In4Te3 (Pnnm): calculated and measured properties

Volume
- lab: 31.62 Å³/atom (diffraction)
- calculated, optB86b-vdW: 32.34 Å³/atom
- calculated, DFT (r2SCAN): 33.19 Å³/atom
- calculated, RPBE: 36.54 Å³/atom
- calculated, MS2: 31.35 Å³/atom
- calculated, PET-OMat-S+D3(BJ) (machine-learned potential): 31.5 Å³/atom
- calculated, DFT-PBE: 33.76 Å³/atom
- calculated, DFT-PBEsol: 31.1 Å³/atom
- calculated, PBE+D3: 31.66 Å³/atom
- calculated, vdW-DF-cx: 31.45 Å³/atom
- calculated, hybrid DFT (HSE06): 33.22 Å³/atom
- calculated, AM05: 31.62 Å³/atom
- calculated, r2SCAN0: 33.14 Å³/atom
- calculated, PBE0: 33.26 Å³/atom
- calculated, optB88-vdW: 33.41 Å³/atom

Formation energy
- lab: -235.5 kJ/mol, or -0.3487 eV/atom (formation enthalpy, powder, 298.15 K, bomb calorimetry of the reaction with Te to InTe)
- calculated, PET-OMat-S+D3(BJ) (machine-learned potential): -0.266 eV/atom
- calculated, revTPSS: -0.245 eV/atom
- calculated, DFT (r2SCAN): -0.398 eV/atom
- calculated, vdW-DF3-opt2: -0.267 eV/atom
- calculated, PBE0: -0.394 eV/atom
- calculated, HSEsol: -0.353 eV/atom
- calculated, hybrid DFT (HSE06): -0.372 eV/atom
- calculated, DFT-PBEsol: -0.248 eV/atom
- calculated, r2SCAN+D4: -0.388 eV/atom
- calculated, MS2: -0.246 eV/atom
- calculated, r2SCAN0: -0.473 eV/atom
- calculated, DFT (LDA): -0.248 eV/atom
- calculated, r2SCAN+D3: -0.383 eV/atom
- calculated, DFT-PBE: -0.285 eV/atom

Band gap
- lab: 0.48 eV (In4Se3 type, orthorhombic, direct)
- calculated, revPBE+D3: 0.12 eV
- calculated, HSEsol: 0.50 eV
- calculated, rev-vdW-DF2: 0.09 eV
- calculated, DFT-PBEsol: 0.06 eV
- calculated, PBE0: 1.22 eV
- calculated, r2SCAN+rVV10, corrected for spin-orbit coupling: 0.31 eV
- calculated, revTPSS: 0.15 eV
- calculated, PBEsol-1/2, on the r2SCAN+rVV10 structure: 0.35 eV
- calculated, hybrid DFT (HSE06): 0.48 eV
- calculated, r2SCAN with spin-orbit coupling, on the r2SCAN+rVV10 structure: 0.31 eV
- calculated, TASK, on the r2SCAN+rVV10 structure: 0.63 eV
- calculated, DFT (LDA): 0.07 eV
- calculated, revPBE: 0.15 eV
- calculated, RPBE: 0.19 eV